Benchmark for EuBr3·6H2O (P2/c)

### Volume
| source | value | notes |
|---|---|---|
| r²SCAN+rVV10 | 12.19 Å³/atom | calculated |
| measured | 12.55 Å³/atom | 293 K, diffraction |